Simulation summary

In the lab, RbBH4 (Fm-3m) shows a bulk modulus of 14.5 GPa. B3LYP predicts that cubic rubidium borohydride (space group F-43m) has a bulk elastic modulus of 12 GPa.

Experiment gives Cr2AlC (P63/mmc) a bulk modulus of 166 GPa (anvil cell compression). r2SCAN, Reuss's bound at 300 K predicts that chromium aluminum carbide MAX phase (space group P63/mmc) has a bulk elastic modulus of 153 GPa.

When NdB6 (Pm-3m) is measured, the bulk modulus is 205 GPa (200 K, from elastic constants). r2SCAN+D4 predicts that NdB6 (space group Pm-3m) has a bulk elastic modulus of 185 GPa.

Measurements on CsCl (Pm-3m) find a bulk modulus of 18.22 GPa (CsCl type, single crystal, 286 K, adiabatic, ultrasonic pulse). HSE06 predicts that α-cesium chloride (space group Pm-3m) has a bulk elastic modulus of 16 GPa.

When LaGaO3 (Pnma) is measured, the bulk modulus is 172 GPa (isothermal equation of state from diffraction to 2.2 GPa). vdW-DF3-opt2 predicts that orthorhombic perovskite lanthanum gallate has a bulk elastic modulus of 161 GPa.

Experiment gives Cu (Fm-3m) a bulk modulus of 137 GPa. optB88-vdW gives Cu (copper) (space group Fm-3m) a bulk elastic modulus of 140 GPa.

When KMgF3 (Pm-3m) is measured, the bulk modulus is 75.11 GPa (cubic perovskite, 293 K, adiabatic, from single-crystal elastic constants, ultrasonic pulse). AFQMC, under hydrostatic pressure predicts that cubic perovskite potassium magnesium fluoride (on the r2SCAN structure) (remark: in a supercell of 10 atoms, carried to the infinite crystal by the RPA) has a bulk elastic modulus of 79 GPa.

HSE06, Reuss's bound, as under hydrostatic pressure gives mullite-type PbAlO(BO3) a bulk elastic modulus of 75 GPa.

Experiment gives CaFeSi2O6 (C2/c) a bulk modulus of 120 GPa (hedenbergite, single crystal, 298 K, adiabatic). optB86b-vdW gives hedenbergite (CaFeSi2O6) a bulk elastic modulus of 122 GPa.

When InSb (F-43m) is measured, the bulk modulus is 46.9 GPa. PET-MAD, Reuss's bound at 300 K, on a structure that the potential relaxed and DFT didn't gives zinc-blende indium antimonide (space group F-43m) a bulk elastic modulus of 44 GPa.

Experimentally, CsPb2Br5 (I4/mcm) has a bulk modulus of 11.5 GPa (tetragonal layered, high-pressure diffraction). rev-vdW-DF2, Reuss's bound, as under hydrostatic pressure gives tetragonal CsPb2Br5 (space group I4/mcm) a bulk elastic modulus of 16 GPa.

Measurements on BaSO4 (Pnma) find a bulk modulus of 54.5 GPa (barite, adiabatic). r²SCAN gives barite (barium sulfate) a bulk elastic modulus of 59 GPa.